ZrSn2GeSi2N8 (space group Pm), uniaxially strained by -4.5% along [001] by HSE06 hybrid DFT => calculated bandgap 2.66 eV
In2GaPAs2 (space group Cm), -2% biaxial strain in the (001) plane by DFT-LDA (remark: doubtful: the gap is so narrow that the bands may be crossed or inverted) => calculated direct gap E_g,dir 0.121 eV
PbCdH4 (space group P4/mmm) by DFT (PBE) => volume 12.7 A^3/atom
IrNi3Si4 (space group R3) by r2SCAN+rVV10 => near-Fermi-level density of states (DOS, window half-width ≈ 0.2 eV) 0.240 states/eV per atom
Al3SbAs2 (space group P3m1), [11-20]–[1-100] shear strain: +4.5% by DFT (PBE) => mean nearest-neighbour (NN) spacing 2.509 Å, shortest center-to-vertex distance in the Al coordination polyhedron 2.483 Å, distance from aluminum to the furthest atom in its first coordination sphere 2.684 Å
Y4Ti3SnO14 (space group R-3m), [1-100]–[11-20] shear strain: +3% by DFT (PBEsol) => calculated bandgap 2.94 eV
CeLi2P2 (space group P4/nmm) by DFT (PBEsol) => ΔH_f -0.86 eV atom⁻¹
Sn (space group Immm) by DFT (PBE) => volume 27.8 A^3/atom [experiment: Sn (I41/amd): volume = 27.06 Å³/atom (298 K, diffraction)]
ordered Zr0.5Ti0.5O2 (space group Cmmm), (100) in-plane biaxial strain of -2.4%, no out-of-plane cell relaxation by DFT (PBE) => mean nearest-neighbour (NN) spacing 1.981 Å, shortest center-to-vertex distance in the O coordination polyhedron 1.962 Å, distance from oxygen to the furthest atom in its first coordination sphere 2.072 Å
BaTiO3 (space group I4/m), (001) in-plane biaxial strain of +1% by AM05 (remark: doubtful) => conduction-band effective mass 2.19 m₀ [experiment: unstrained BaTiO3 (P4mm): electron mass = 6.5 m_e]
θ-CuGa2 (space group P4/mmm), (001) in-plane biaxial strain of -0.75% by vdW-DF-cx => volume 15.3 A^3/atom [experiment: unstrained CuGa2 (P4/mmm): volume = 15.59 Å³/atom (diffraction)]
Ba2TiSnO6 (space group Fm-3m), external pressure of 6 GPa by PET-OMat-S (machine-learned potential) => frequency of the lowest Γ-point optical mode (negative values denote imaginary frequencies) 126.9 1/cm